ZnPbF6 (R-3): theory against experiment

Lattice constant a
- expt.: 5.21 Å
- calculated, DFT (PBEsol): 5.275 Å
- calculated, DFT (r2SCAN): 5.172 Å

Volume
- expt.: 13.86 Å³/atom (diffraction)
- calculated, optB88-vdW: 13.63 Å³/atom
- calculated, DFT (PBE): 15.41 Å³/atom
- calculated, DFT (r2SCAN): 13.82 Å³/atom
- calculated, hybrid DFT (HSE06): 15.12 Å³/atom
- calculated, SOGGA: 14.05 Å³/atom
- calculated, DFT (PBEsol): 14.3 Å³/atom
- calculated, optPBE-vdW: 14.17 Å³/atom
- calculated, DFT (LDA): 12.51 Å³/atom
- calculated, PET-MAD-S 1.6 (machine-learned potential): 13.86 Å³/atom
- calculated, optB86b-vdW: 13.8 Å³/atom
- calculated, r²SCAN+U: 13.81 Å³/atom
- calculated, r²SCAN+rVV10: 13.21 Å³/atom
- calculated, AM05: 14.04 Å³/atom
- calculated, SevenNet-l3i5 (machine-learned potential): 15.23 Å³/atom

Lattice constant c
- expt.: 14.15 Å (diffraction)
- calculated, hybrid DFT (HSE06): 14.19 Å
- calculated, DFT (r2SCAN): 14.32 Å
- calculated, DFT (PBEsol): 14.24 Å